Calculated properties

La3Ag2Zn, thin film exposing the (110) face, thickness ≈ 11 Å, indexed as {110} in the underlying cubic cell; vdW-DF2; D(E) averaged from about 0.2 eV below to about 0.2 eV above EF: 1.127 states/eV per atom
rhombohedral In3Te4 in R-3m, No. 166, Zr-for-In substitution (site 2 of 2), site fraction 1/12; r²SCAN+rVV10; a: 4.274 angstrom; c-axis lattice parameter: 41.27 angstrom; doped-site bond distance d_avg, averaged over the 6 nearest neighbours: 2.951 angstrom; volume change per atom: 0.235 %
monoclinic Cd3Hg5Te8 in Cm, No. 8, P-for-Te substitution (site 6 of 8), site fraction 1/16; DFT-HSE06 (remark: doubtful: a missing or small moment may come from starting with too little spin, or none); energy of substitution: 1.59 eV
monoclinic TaPt5 in C2/m, No. 12, (110) surface plane, d_slab = 14.1 Å; DFT-r2SCAN; D(E) averaged from about 0.2 eV below to about 0.2 eV above EF: 0.606 states/eV per atom
triclinic IrTe2 in P-1, (001) surface, 8.5 Å film; DFT-HSE06; vacuum work function: 5.09 eV [experiment: IrTe2 (P-3m1): work function 5.3 eV (single crystal, (001) face, 298 K, photoemission secondary-electron edge)]
omega-phase titanium, substitutional Pd (11-fold site), site fraction 1/36; DFT-PBEsol; D(E) averaged from about 0.4 eV below to about 0.4 eV above EF: 1.210 states/eV per atom
orthorhombic Ba2Au4ZnGa3 in C222, No. 21, Si-for-Ga substitution (4-fold site), site fraction 1/9; DFT-r2SCAN; a: 6.614 angstrom; b-axis length: 6.626 angstrom; c-axis lattice parameter: 10.34 angstrom; doped-site bond distance d_avg, averaged over the 4 nearest neighbours: 2.573 angstrom; volume change per atom: -0.702 %
tetragonal LaScGa2 in P4/mmm, No. 123, neutral vacant La site, 32-atom supercell, referenced to the pure elements; DFT-HSE06 (remark: doubtful: it includes the strain energy of another functional's geometry); defect formation enthalpy ΔHf: 1.64 eV
Mo3Co3Al2 in R32, (10-10) surface, 4.0 Å film; SOGGA; D(E) averaged from about 0.2 eV below to about 0.2 eV above EF: 1.254 states/eV per atom
Sr2RhZn in R3m, neutral Zn vacancy, 28-atom cell; MS-B86bl; D(E) averaged from about 0.4 eV below to about 0.4 eV above EF: 0.583 states/eV per atom
Ca2PtPd3Ga4 in C222, Si substituting for Ga (site 2 of 3), 1 in 12; DFT-r2SCAN (remark: doubtful: it includes the strain energy of another functional's geometry); energy of substitution: 0.15 eV
orthorhombic Pd3Au3Cu2 in Immm, No. 71; DFT-PBEsol; incompressibility: 185 GPa
monoclinic GaAl4P2Sb3 in Cm, No. 8, (010) surface plane, d_slab = 4.2 Å; DFT-HSE06; VBM depth below vacuum: 5.72 eV
tetragonal CaZrP in P4/nmm, No. 129, (100) surface plane, d_slab = 10.2 Å; PET-OMat-S (machine-learned potential); γ_surf: 1.03 J/m²
tetragonal ZnSiSb2 in I-42d, No. 122, (110) surface plane, d_slab = 8.5 Å; DFT-HSE06; calculated smallest valence-to-conduction band gap at the same k-point: 0.964 eV
hexagonal LaZnAsN in P63mc, No. 186, (11-20) surface plane, d_slab = 6.0 Å; DFT-HSE06 (remark: doubtful: it includes the strain energy of another functional's geometry); γ_surf: 0.79 J/m²
orthorhombic MoRh2 in Pnma, No. 62, (100) surface plane, d_slab = 7.1 Å; BEEF-vdW; D(E) averaged from about 0.2 eV below to about 0.2 eV above EF: 1.202 states/eV per atom
B2S2O9, neutral vacant B site in a sheet, simulation box of 52 atoms; DFT-PBEsol; thickness excluding van der Waals radii: 7.442 angstrom; mean outward NN displacement Δr around the defect: 0.158 angstrom; largest atomic shift in the host crystal: 0.892 angstrom
rhombohedral Ta3Mo4 in R-3m, No. 166, (0001) surface plane, d_slab = 6.5 Å; r²SCAN+SOC; D(E) averaged from about 0.2 eV below to about 0.2 eV above EF: 1.300 states/eV per atom
monoclinic WMo3ReS10 in Cm, No. 8, nanosheet, layer count 1; r²SCAN+D3(BJ)-ATM; D(E) averaged from about 0.2 eV below to about 0.2 eV above EF: 0.241 states/eV per atom
RhPtCuAl in F-43m, Ni substituting for Cu, 1 in 8; DFT-r2SCAN (remark: doubtful); net spin magnetic moment per cell: 1.587 μB
Al6PAs5 in Cm; r²SCAN+D4; calculated largest eigenvalue gap in the neighborhood of the Fermi level: 1.793 eV; calculated HOMO-LUMO gap: 1.793 eV
Ru8Si3Ge in Pm; DFT-r2SCAN; average nearest-neighbor distance around Si (CN = 10): 2.590 angstrom; average nearest-neighbor distance around Ge (CN = 10): 2.612 angstrom
tetragonal TiIrNi2Ge2 in P4mm, No. 99; optPBE-vdW; D(E) averaged from about 0.4 eV below to about 0.4 eV above EF: 0.976 states/eV per atom
tetragonal WMoRh2 in I4/mmm, No. 139, neutral Mo-on-W antisite defect, 32-atom supercell, referenced to the pure elements; DFT-PBEsol; defect formation enthalpy ΔHf: -0.01 eV
monoclinic Au16CdCu11Zn4 in C2/m, No. 12; SOGGA11 (remark: doubtful); D(E) averaged from about 0.4 eV below to about 0.4 eV above EF: 0.313 states/eV per atom
B1 strontia; DFT-r2SCAN; volume: 17.2 Å3/atom [experiment: volume 17.19 Å³/atom (298 K, diffraction)]
Pb2SeTe in Pm, As substituting for Te (site 3 of 3), 1 in 6; DFT-r2SCAN (remark: doubtful); energy of substitution: 1.19 eV
body-centered cubic tungsten, substitutional Ta, site fraction 1/32; DFT-PBEsol; D(E) averaged from about 0.4 eV below to about 0.4 eV above EF: 0.506 states/eV per atom
Sc3NiAu2 in P-3m1, Pt substituting for Au (site 3 of 3), 25% Pt; TASK; D(E) averaged from about 0.4 eV below to about 0.4 eV above EF: 0.605 states/eV per atom
H-phase Ti2AlC; HISS; D(E) averaged from about 0.4 eV below to about 0.4 eV above EF: 0.256 states/eV per atom
rhombohedral Ta5V2C7 in R-3m, No. 166; GAM (remark: doubtful: it includes the strain energy of another functional's geometry); formation enthalpy: 0.01 eV per atom